Simulation summary

crystal & space group & case & expt. & method & result \\
\hline
β-cristobalite SiO2 & No. 122 & - & a = 5.07, c = 7.17 Å (β-cristobalite); SiO2 (phase not stated): density 2.65 g/cm³ (crystalline) & r2SCAN meta-GGA & a 4.963 Å; c 7.325 Å; crystal density 2.212 g/cm^3; nearest-neighbor distance averaged over all atoms 1.613 Å; minimum first-shell distance around O 1.613 Å; distance from oxygen to the furthest atom in its first coordination sphere 1.613 Å \\
GeSiC2 & R3m & +2.4% biaxial strain in the (0001) plane & - & DFT (PBEsol) & a 3.224 Å; c 16.09 Å; crystal density 4.292 g/cm^3; nearest-neighbor distance averaged over all atoms 1.785 Å; minimum first-shell distance around Ge 2.001 Å; distance from germanium to the furthest atom in its first coordination sphere 2.001 Å \\
BeZnS2 & No. 160 & +0.5% strain applied along the [0001] axis & - & DFT (PBEsol) & a 3.603 Å; c 17.85 Å; crystal density 3.437 g/cm^3; nearest-neighbor distance averaged over all atoms 2.155 Å; minimum first-shell distance around Be 2.085 Å; distance from beryllium to the furthest atom in its first coordination sphere 2.177 Å \\
Na2O & Fm-3m & - & a = 5.55 Å (295 K), density 2.36 g/cm³ & DFT (PBEsol) & a 5.529 Å; crystal density 2.435 g/cm^3; nearest-neighbor distance averaged over all atoms 2.394 Å \\
D022 VAl3 & I4/mmm & +3% uniaxial strain along [110] & unstrained VAl3 (D0_22, I4/mmm): a = 3.78, c = 8.33 Å & r2SCAN meta-GGA & a 3.798 Å; c 8.197 Å; crystal density 3.706 g/cm^3; nearest-neighbor distance averaged over all atoms 2.644 Å; minimum first-shell distance around V 2.644 Å; distance from vanadium to the furthest atom in its first coordination sphere 2.794 Å \\
wurtzite GaN & P63mc & -1% biaxial strain in the (0001) plane & unstrained GaN (P63mc): density 6.15 g/cm³ (298 K); unstrained GaN (wurtzite, P63mc): a = 3.189, c = 5.186 Å (298 K) & DFT (PBEsol) & a 3.151 Å; c 5.212 Å; crystal density 6.205 g/cm^3; nearest-neighbor distance averaged over all atoms 1.934 Å; minimum first-shell distance around Ga 1.934 Å; distance from gallium to the furthest atom in its first coordination sphere 1.949 Å \\
vacancy-ordered double perovskite Rb2SnCl6 & Fm-3m & - & a = 10.12 Å (K2PtCl6 type (J11)) & r2SCAN meta-GGA & a 10.15 Å; crystal density 3.186 g/cm^3; nearest-neighbor distance averaged over all atoms 2.701 Å \\
antiperovskite Sr3PbO & Pm-3m & - & a = 5.151 Å (cubic antiperovskite) & DFT (PBEsol) & a 5.125 Å; crystal density 5.996 g/cm^3; nearest-neighbor distance averaged over all atoms 2.775 Å; average distance between Pb and its 12 nearest neighbours 3.624 Å \\
TiTaMo2 & No. 225 & - & - & r2SCAN meta-GGA & a 6.375 Å; crystal density 10.79 g/cm^3; nearest-neighbor distance averaged over all atoms 2.760 Å \\
RuCu & No. 187 & - & - & DFT (PBEsol) & a 2.607 Å; c 4.291 Å; crystal density 10.82 g/cm^3; nearest-neighbor distance averaged over all atoms 2.607 Å \\
Pd & No. 225 & pressurized to 5 GPa & Pd (cubic, Fm-3m) at ambient pressure: a = 3.89 Å; Pd (fcc, Fm-3m) at ambient pressure: density 11.99 g/cm³ (293 K) & DFT (PBEsol) & a 3.845 Å; crystal density 12.43 g/cm^3; nearest-neighbor distance averaged over all atoms 2.719 Å; minimum first-shell distance around Pd 2.719 Å; distance from palladium to the furthest atom in its first coordination sphere 2.719 Å; volume strain εV -2.273 % \\
GaAlN2 & No. 160 & pressurized to 4.5 GPa & - & DFT (PBEsol) & a 3.115 Å; c 15.25 Å; crystal density 4.846 g/cm^3; nearest-neighbor distance averaged over all atoms 1.891 Å; minimum first-shell distance around Al 1.875 Å; distance from aluminum to the furthest atom in its first coordination sphere 1.893 Å \\
Cu3Au-type PtCu3 & - & - & a = 3.717 Å (cubic) & DFT (PBEsol) & a 3.669 Å; crystal density 12.96 g/cm^3; nearest-neighbor distance averaged over all atoms 2.595 Å; minimum first-shell distance around Pt 2.595 Å; distance from platinum to the furthest atom in its first coordination sphere 2.595 Å \\
IrRhAl2 & No. 156 & - & - & DFT (PBEsol) & a 2.807 Å; c 8.397 Å; crystal density 10.12 g/cm^3; nearest-neighbor distance averaged over all atoms 2.496 Å \\
rock-salt MgO & - & - & a = 4.21 Å (powder, X-ray diffraction), density 3.58 g/cm³ (magnesia) & DFT (PBEsol) & a 4.216 Å; crystal density 3.571 g/cm^3; nearest-neighbor distance averaged over all atoms 2.108 Å \\
NaAuTe & P63/mmc & - & a = 4.567, c = 8.483 Å (diffraction) & DFT (PBEsol) & a 4.630 Å; c 8.412 Å; crystal density 7.392 g/cm^3; nearest-neighbor distance averaged over all atoms 2.916 Å \\
zinc-blende AlAs & No. 216 & - & a = 5.66 Å (zincblende, 291 K), density 3.7 g/cm³ & DFT (PBEsol) & a 5.681 Å; crystal density 3.691 g/cm^3; nearest-neighbor distance averaged over all atoms 2.460 Å; minimum first-shell distance around Al 2.460 Å; distance from aluminum to the furthest atom in its first coordination sphere 2.460 Å \\
cubic TaC & - & pressurized to 5 GPa & TaC (Fm-3m) at ambient pressure: a = 4.459 Å (X-ray diffraction), density 14.33 g/cm³ & DFT (PBEsol) & a 4.419 Å; crystal density 14.85 g/cm^3; nearest-neighbor distance averaged over all atoms 2.210 Å; minimum first-shell distance around Ta 2.210 Å; distance from tantalum to the furthest atom in its first coordination sphere 2.210 Å; volume strain εV -1.404 % \\
B2 CoGa & No. 221 & - & a = 2.875 Å (B2) & DFT (PBEsol) & a 2.840 Å; crystal density 9.328 g/cm^3; nearest-neighbor distance averaged over all atoms 2.459 Å \\
D022 TaAl3 & I4/mmm & -1.2% biaxial strain in the (110) plane & unstrained TaAl3 (D0_22, I4/mmm): a = 3.851, c = 8.558 Å; unstrained TaAl3 (I4/mmm): density 7.02 g/cm³ (298 K) & DFT (PBEsol) & a 3.814 Å; c 8.399 Å; crystal density 7.121 g/cm^3; nearest-neighbor distance averaged over all atoms 2.675 Å; minimum first-shell distance around Ta 2.675 Å; distance from tantalum to the furthest atom in its first coordination sphere 2.836 Å \\
B33 ZrNi & No. 63 & - & a = 3.268, b = 9.937, c = 4.101 Å (diffraction, on the paper's own axes) & DFT (PBEsol) & a 3.257 Å; b 9.872 Å; c 4.020 Å; crystal density 7.704 g/cm^3; nearest-neighbor distance averaged over all atoms 2.618 Å \\
alpha-AlF3 & No. 167 & pressurized to 2.5 GPa & AlF3 (R-3c) at ambient pressure: density 3.2 g/cm³; AlF3 (hexagonal, R-3c) at ambient pressure: a = 4.92 Å & DFT (PBEsol) & a 4.784 Å; c 12.57 Å; crystal density 3.358 g/cm^3; nearest-neighbor distance averaged over all atoms 1.812 Å; minimum first-shell distance around Al 1.812 Å; distance from aluminum to the furthest atom in its first coordination sphere 1.812 Å \\
alpha-B & R-3m & - & a = 4.907, c = 12.559 Å (alpha-rhombohedral); B (phase not stated): density 2.34 g/cm³ (298 K) & DFT (PBEsol) & a 4.878 Å; c 12.51 Å; crystal density 2.507 g/cm^3; nearest-neighbor distance averaged over all atoms 1.721 Å; minimum first-shell distance around B 1.667 Å; distance from boron to the furthest atom in its first coordination sphere 1.990 Å \\
CsCl-type RhAl & - & - & a = 2.99 Å (CsCl type), density 8.1 g/cm³ (X-ray) & DFT (PBEsol) & a 2.972 Å; crystal density 8.215 g/cm^3; nearest-neighbor distance averaged over all atoms 2.574 Å; minimum first-shell distance around Rh 2.574 Å; distance from rhodium to the furthest atom in its first coordination sphere 2.574 Å \\